formula  space group  case  method  remark  highest Γ-point phonon frequency [1/cm]  measured
monoclinic Rb₂YSbTe₄  P2/m  -  r2SCAN meta-GGA  without LO-TO splitting  169  -
rhombohedral Ag₂TeCl₆  R3̄  -  rVV10  without LO-TO splitting  256  -
tetragonal NbRh₂Cu  P4/mmm  -  PET-OMat-S (machine-learned potential)  without LO-TO splitting  213  -
1T-TaS₂  -  -  rVV10  without LO-TO splitting  360  TaS2 (2H, P63/mmc): highest zone-centre phonon = 400 cm⁻¹ (Raman spectroscopy)
monoclinic Cd₂MgSeTe₂  C2  -  DFT (PBEsol)  without LO-TO splitting  275  -
cubic Ti₆IrBi  Pm3̄  +1.5% biaxial strain in (001), no Poisson relaxation  r2SCAN meta-GGA  without LO-TO splitting  310  -
rhombohedral Ti₃C  R3̄c  at the lattice parameters of Ti₃O  GFN1-xTB (tight binding)  without LO-TO splitting  473  -
monoclinic ZnMoO₄  P2/c  -1.5% [001] uniaxial strain  r2SCAN meta-GGA  without LO-TO splitting  880  unstrained ZnMoO4 (P2/c): highest zone-centre phonon = 878 cm⁻¹ (powder, FT-Raman)
rhombohedral In₆AlAs₆Sb  R3m  at the lattice parameters of In₆AlP₆Sb  MACE-MPA-0 (machine-learned potential)  without LO-TO splitting  358  -
rhombohedral Pb₃Sn₂SeTe₄  R3̄m  (112̄0) biaxial strain, ε = +1.6%  PET-OMat-S (machine-learned potential)  without LO-TO splitting  135  -
MoPt4  I4/m  -0.5% biaxial strain in the (001) plane  PET-OMat-S (machine-learned potential)  without LO-TO splitting  168  -
HgGaBr4  P-1  -  PET-MAD-S 1.6+D3(BJ) (machine-learned potential)  without LO-TO splitting  291  -
CdTa2O6  Imm2  -  MACE-MPA-0 (machine-learned potential)  without LO-TO splitting  890  -
rhombohedral LaGaO₃  -  -2% [0001] uniaxial strain  DFT (PBEsol)  without LO-TO splitting  703  -
BaSiP2O8  C2/m  -  r²SCAN+D4  without LO-TO splitting  1218  -
rhombohedral Ge₉C  R3m  +0.8% [0001] uniaxial strain  r2SCAN meta-GGA  without LO-TO splitting  629  -